We ran PBE on Rb2Sn2O3 (R-3m) and found that its mean atomic volume is 24.6 Å^3/atom. Experimentally, it has a volume of 23.07 Å³/atom (diffraction).
When ordered MoSe0.75Te1.25 (Pm) is calculated with rVV10, the mean atomic volume is 24.8 Å^3/atom.
We ran PBE on Sr3NbTi2O9 (P4/mmm) (-3% biaxial strain in the (001) plane) and found that its ε⊥ (normal to the (001) plane) is 1.966 %.
We ran PBEsol on ordered Zr0.25Ti0.75O2 (Pm) and found that its calculated minimum vertical band gap is 3.155 eV.
When SnGaCuAg5 (Pmm2) (-0.75% strain applied along the [100] axis) is calculated with PBE, the mean atomic volume is 17.7 Å^3/atom.
We ran PBE on Ru3Mo (P3m1) (+3% strain applied along the [0001] axis) and found that its N(E) within ~0.4 eV of EF is 0.966 states/eV per atom, its strain energy per atom is 18.35 meV atom⁻¹ and its uniaxial stress (+ tensile, − compressive) is 13.58 GPa.
When M'-type TaYO4 is calculated with vdW-DF, the ΔE relative to P-4m2 is -256.0 meV atom⁻¹.
When an ultrathin sheet of GaTe (strained +1.5% along both in-plane axes) is calculated with r2SCAN, the hole effective mass (harmonic mean over directions) is 1.534 m₀, the strain energy per atom is 3.725 meV atom⁻¹ and the average in-plane stress (tensile positive) is 1.141 N/m.
We ran HSE06 on Ag2BiNbO6 (R-3) (at 2 GPa) (remark: doubtful: the step to a band edge, which was taken from another method's bands, may not hold here) and found that its calculated minimum vertical band gap is 1.342 eV.
We ran PBE on ordered BaZr0.5Ti0.5O3 (P4/mmm) (-1.5% equibiaxial strain in (110)) and found that its strain energy per atom is 6.885 meV atom⁻¹ and its avg. in-plane stress (+ = tension) is -5.177 GPa.
When AlCuF4 (R-3m) is calculated with PBE, the mean atomic volume is 11.0 Å^3/atom.
We ran LDA on ordered Cd0.5Zn0.5S0.5Se0.5 (Pmm2) and found that its mean atomic volume is 22.9 Å^3/atom.
We ran LDA on ordered TiGe0.5Si0.5 (P4/mmm) (at 8 GPa) and found that its calculated bandgap is 0.00 eV.
We ran PBEsol on Sn3ZrTe8 (R-3m) and found that its N(E) within ~0.4 eV of EF is 0.616 states/eV per atom, its Hill shear modulus is 6.47 GPa, its Young's modulus (Voigt–Reuss–Hill average) is 18.09 GPa, its C11 is 40.09 GPa, its C12 is 25.95 GPa and its C13 is 24.84 GPa.
When Sn2CGe (R3m) is calculated with r2SCAN, the N(E) within ~0.2 eV of EF is 0.161 states/eV per atom.
When stannite SnCdCu2Se4 (at 1 GPa) is calculated with r2SCAN, the volume change is -1.561 %.
We ran MACE-MPA-0 (machine-learned potential) on CsLiI2 (P-3m1) (remark: without LO-TO splitting) and found that its highest phonon wavenumber at q = 0 (without LO–TO splitting) is 214 cm^-1.
We ran PBE+D3 on Al2Mg3O6 (R3m) (-1.6% equibiaxial strain in (0001)) and found that its electron effective mass m* is 0.37 m₀.
When TiMo3Te8 (P-6m2) is calculated with rVV10, the incompressibility is 38 GPa.
We ran LDA on CdPbCs2Br6 (Pmm2) and found that its mean atomic volume is 34.9 Å^3/atom.
When ordered NiGe0.5Si0.5 (Pmc21) (+3% strain applied along the [100] axis) is calculated with r2SCAN, the mean atomic volume is 12.7 Å^3/atom.
When Nb2TiN3 (Immm) (+2% strain applied along the [001] axis) is calculated with PBE, the distance from Nb to its farthest first-shell neighbor is 2.245 Å and the average lateral strain is -0.615 %.
When ordered Si0.5Ge0.5 (R-3m) is calculated with PBEsol, the calculated bandgap is 0.32 eV. In the lab, Si0.5Ge0.5 (alloy, amorphous) shows an optical gap of 1.43 eV (film, hydrogenated a-Si,Ge:H, about 50 at.% Ge, magnetron sputtered, Tauc plot).
We ran TPSS on L12 Ni3Pt (at 6 GPa) and found that its N(E) within ~0.2 eV of EF is 1.463 states/eV per atom, its ⟨vF⟩ is 2.691 10⁵ m/s, its spin polarisation near the Fermi level is -63.91 % and its maximum atom-resolved spin moment is 0.712 μ_B.